Calculated properties

chalcopyrite MgSiP₂ (I4̄2d), [100], [001] shear strain component = +1.5% by r²SCAN → static relative permittivity 10.1
AlLa₃O (Pm3̄m) by r²SCAN → lattice constant a 5.039 angstrom, density ρ 5.967 g/cm3, mean nearest-neighbour (NN) spacing 2.728 angstrom, shortest O nearest-neighbour distance 2.519 angstrom, distance from oxygen to the furthest atom in its first coordination sphere 2.519 angstrom [observed: a = 5.032 Å (X-ray powder diffraction)]
ordered Hf₀.₅Zr₀.₅Au (Pmmm) by PBEsol → calculated E_g 0.00 eV
B₃N₂P (I4̄m2) by PBEsol → elastic stiffness coefficient c33 567.1 GPa, elastic stiffness coefficient c44 292.1 GPa, polycrystalline Poisson's ratio ν (Hill average) 0.147, estimated Vickers hardness (empirical correlation) 38.13 GPa, polycrystalline longitudinal elastic wave velocity v_l 13.54 km/s, aggregate shear-wave velocity V_S 8.709 km/s